Computed values

Formula & Space group & Case & Method & Result & measured \\
\hline
anti-Ruddlesden-Popper Ca4Sb2O & I4/mmm & - & diffusion Monte Carlo on cohesion (with LDA's fixed nodes, against r2SCAN+rVV10) & cohesive energy correction ΔE_coh from diffusion quantum Monte Carlo -0.39 eV/atom & - \\
CuCrSe2 & R3m & - & r2SCAN+rVV10 & volumetric mass density 6.03 g cm⁻³; energy relative to competing phases 42 meV atom⁻¹; cohesive energy 3.90 eV/atom & - \\
tetragonal Cs2(N3)Br & P4/mmm & - & HSE06 & calculated VBM–CBM gap 5.14 eV & - \\
orthorhombic chromium(III) oxychloride & Pmmn & - & r2SCAN+rVV10 & volume 15.7 A^3/atom & - \\
trigonal Li4MnOBr4 & P3m1 & - & r²SCAN & enthalpy of formation -1.70 eV/atom & - \\
orthorhombic BaFe2S3 & Cmcm & - & r2SCAN+rVV10 & enthalpy of formation -1.24 eV/atom & - \\
orthorhombic TiMnBe & Imma & double counting: fixed, kelvin: 600 & PBEsol+DMFT at 600 K with a fixed double counting, paramagnetic & paramagnetic DMFT band gap 0.0 eV; DMFT mass renormalization 1.4; DMFT electronic specific heat coefficient per formula unit 9.5 mJ/(mol K²); largest screened local moment along one axis from paramagnetic DMFT 0.4 μB; max. local √⟨m_z²⟩ (DMFT) 2.08 μB & - \\
monoclinic Cu2MgO4 & C2/c & - & r²SCAN & volumetric mass density 4.59 g cm⁻³; energy relative to competing phases 40 meV atom⁻¹; cohesive energy 4.24 eV/atom & - \\
monoclinic LMP & Pc & - & r2SCAN+U & maximum atomic magnetic moment μ_max 4.12 μB; spontaneous magnetization 0.00 T; E(lowest non-FM order) − E(FM) -3 meV per magnetic atom & LiMnPO4 (Pnma): ordered moment = 4.29 μB (for Mn) \\
tetragonal Rb2TlIn2 & I4/mmm & - & r2SCAN+rVV10 & modulus of rigidity (G) 13 GPa; Young modulus 33 GPa & - \\
Li5V3Te7O30 & P1 & - & r2SCAN+U & volumetric mass density 4.84 g cm⁻³; energy relative to competing phases 30 meV atom⁻¹ & - \\
cubic Rb2CuScCl6 & Fm-3m & - & r2SCAN+rVV10 & total magnetic moment per atom 0.00 μB/atom & - \\
tetragonal silver copper sulfide & P4/nmm & - & r²SCAN & enthalpy of formation -0.11 eV/atom & - \\
rhombohedral SiAsH & R-3 & - & r2SCAN+rVV10 & energy relative to competing phases 40 meV atom⁻¹ & - \\
orthorhombic CaHfTa2N5 & Cmcm & no spin & PBE & volumetric mass density 9.90 g cm⁻³; cohesive energy 6.98 eV/atom; electronic DOS g(EF) 0.14 per eV per atom & - \\
tetragonal AgScTe2 & I-42d & - & HSE06 & volume 34.3 A^3/atom & - \\
trigonal RbScCr2O8 & P-3m1 & - & r²SCAN & total magnetic moment per atom 0.00 μB/atom & - \\
NiAs-type manganese antimonide & - & - & r²SCAN & enthalpy of formation -0.23 eV/atom & formation enthalpy = -27.2 kJ/mol (hexagonal, 298 K) \\
Cu2ZrBr6 & P-3 & - & optB86b-vdW & calculated smallest direct bandgap minus fundamental bandgap of an isolated layer 0.17 eV; monolayer ionization potential 5.88 eV; vacuum level difference across the freestanding monolayer 0.00 eV; calculated Eg(monolayer) − Eg(bulk) 0.01 eV; net magnetic moment per unit area of a freestanding monolayer 0 μB per nm² & - \\
Cs3RbSn & R-3m & - & r²SCAN & maximum atomic magnetic moment μ_max 0.72 μB; spontaneous magnetization 0.00 T; magnitude of the spin polarisation P at the Fermi energy 0.0 %; E(lowest non-FM order) − E(FM) -55 meV per magnetic atom & - \\
orthorhombic MgNiIn2 & Cmcm & - & r²SCAN & total magnetic moment per atom 0.00 μB/atom & - \\
monoclinic Ba4Fe4O11 & Cm & - & r²SCAN & total magnetic moment per atom 0.00 μB/atom & - \\
triclinic Rb2Tl8S5 & P1 & - & r2SCAN+rVV10 & energy relative to competing phases 25 meV atom⁻¹ & - \\
monoclinic LiNbN2 & P2_1/m & - & HSE06 & calculated minimum direct band gap 2.24 eV & - \\